First-principles data

## HfZrTaN3 (P-3m1)
revPBE results
calculated bandgap: 0.0 eV

## Cs2Sn2Cl3Br3 (Pmm2), -1.2% biaxial strain in the (001) plane
DFT (PBEsol) results
calculated bandgap: 0.2 eV
measured: unstrained CsSnCl1.5Br1.5 (alloy, Pm-3m): band gap = 2.26 eV (diffuse reflectance)

## CdMg5S3Te3 (P3m1)
PET-OMAD-S (machine-learned potential) results
ΔHf: -1.0 eV atom⁻¹

## ordered Sn0.5Ge0.5STe (Pm), at p = 3 GPa
PBE+D3(BJ) results
mass per unit volume: 6.223 g/cm3
longest S–neighbour distance in the first coordination sphere: 2.579 Å
relative volume change: -9.304 %